{"formula": "InAlSb2", "sg": "P-4m2", "xc": "Boltzmann equation in r2SCAN+rVV10", "ratio of the best direction's lattice thermal conductivity to the worst's at 300 K by the Boltzmann equation in r2SCAN": 1.26, "lattice thermal conductivity in its worst direction at 300 K by the Boltzmann equation in r2SCAN [W/(m K)]": 13.75, "mean width of the phonons, as a share of their frequency, in r2SCAN with dispersion forces at 300 K [%]": 0.6, "mean lattice thermal conductivity at 300 K by the Boltzmann equation in r2SCAN [W/(m K)]": 16.18}
{"formula": "monoclinic Ti6N5(10-1) surface", "sg": "C2/m", "xc": "r²SCAN", "work function [eV]": 2.95}
{"formula": "tetragonal Ga2CuAsTe2", "sg": "I-4m2", "case": "temperature: 300, mass of: Te, mass: 70.0", "xc": "Boltzmann equation in r2SCAN, with Te's mass set to 70", "mean lattice thermal conductivity at 300 K by the Boltzmann equation in r2SCAN, with one element's mass changed [W/(m K)]": 13.21, "lattice thermal conductivity in its best direction at 300 K by the Boltzmann equation in r2SCAN, with one element's mass changed [W/(m K)]": 14.79, "lattice thermal conductivity in its worst direction at 300 K by the Boltzmann equation in r2SCAN, with one element's mass changed [W/(m K)]": 10.04, "ratio of the best direction's lattice thermal conductivity to the worst's at 300 K by the Boltzmann equation in r2SCAN, with one element's mass changed": 1.47, "mean lattice thermal conductivity with one isotope of each element at 300 K by the Boltzmann equation in r2SCAN, with one element's mass changed [W/(m K)]": 13.38, "mean width of the phonons, as a share of their frequency, at 300 K by the Boltzmann equation in r2SCAN, with one element's mass changed [%]": 1.27}
{"formula": "rock-salt TiC", "sg": "Fm-3m", "case": "spin-orbit: if heavy", "xc": "linear response in r2SCAN", "electron-phonon coupling λ": 0.21}
{"formula": "WC-type VN(21-31) surface", "xc": "r²SCAN", "surface energy [J/m2]": 3.51}
{"formula": "monoclinic Hf6CN5", "sg": "C2/m", "xc": "Meep, on r2SCAN", "wire-grid extinction ratio at 248 nm [dB]": 19.1, "wire-grid transmittance at 248 nm [%]": 55}
{"formula": "monoclinic Ta6SrO16", "sg": "Cm", "xc": "r2SCANh", "theoretical least direct gap [eV]": 4.53, "theoretical band gap with spin-orbit coupling [eV]": 3.77, "density [g/cm³]": 8.06, "energy above competing phases [meV/atom]": 14}
{"formula": "Li4CuNi3(PO4)4", "sg": "Pm", "xc": "r2SCAN+U", "largest atomic moment [μB]": 1.72, "magnetisation [T]": 0.04, "lead of parallel spins over the best other order [meV per magnetic atom]": -8}
{"formula": "AgCu2AsTe4", "sg": "I-42m", "case": "temperature: 300, mass of: As, mass: 27.0", "xc": "Boltzmann equation in r2SCAN+rVV10, with As's mass set to 27", "remark": "without scattering by electrons", "mean lattice thermal conductivity at 300 K by the Boltzmann equation in r2SCAN, with one element's mass changed [W/(m K)]": 2.52, "lattice thermal conductivity in its best direction at 300 K by the Boltzmann equation in r2SCAN, with one element's mass changed [W/(m K)]": 2.77, "lattice thermal conductivity in its worst direction at 300 K by the Boltzmann equation in r2SCAN, with one element's mass changed [W/(m K)]": 2.02, "ratio of the best direction's lattice thermal conductivity to the worst's at 300 K by the Boltzmann equation in r2SCAN, with one element's mass changed": 1.37, "mean lattice thermal conductivity with one isotope of each element at 300 K by the Boltzmann equation in r2SCAN, with one element's mass changed [W/(m K)]": 2.53, "lattice thermal conductivity along a at 300 K by the Boltzmann equation in r2SCAN, with one element's mass changed [W/(m K)]": 2.77}
{"formula": "orthorhombic WBi2O6", "sg": "Pca2_1", "xc": "r2SCAN, of the electrons alone, at long wavelengths", "birefringence": 0.046, "refractive index": 2.383}
{"formula": "monoclinic GaIrY2", "sg": "P2_1/m", "xc": "r²SCAN", "phonon-limited resistivity at 300 K along the best direction [μΩ cm]": 58.90}
{"formula": "orthorhombic Ba2Si", "sg": "Pnma", "experiment": "formation enthalpy = -107 kJ/mol (powder, Knudsen effusion vapour pressures)", "xc": "HSE06", "formation energy [eV/atom]": -0.38}
{"formula": "monoclinic CuRbBr2", "sg": "C2/c", "case": "donors: 10, acceptors: 10, bias: 0.3", "xc": "Kwant, on bands from HSE06 with spin-orbit coupling", "remark": "or less", "peak forward tunnelling current [log₁₀ of A/cm²]": -6}
{"formula": "tetragonal TiCrLiO4", "sg": "P4_322", "xc": "r2SCAN+U", "theoretical least direct gap [eV]": 2.64}
{"formula": "rhombohedral CaSeO3", "sg": "R-3", "xc": "r²SCAN", "lattice thermal conductivity in its best direction at 300 K by the Boltzmann equation in r2SCAN [W/(m K)]": 2.14}
{"formula": "trigonal Sb4AsTe7", "sg": "P-3m1", "xc": "r²SCAN", "root-mean-square Fermi velocity [10⁵ m/s]": 4.40, "plasma frequency along a [eV]": 2.78, "plasma frequency along b [eV]": 2.78, "plasma frequency along c [eV]": 1.87, "mean plasma frequency within the layers in r2SCAN [eV]": 2.78}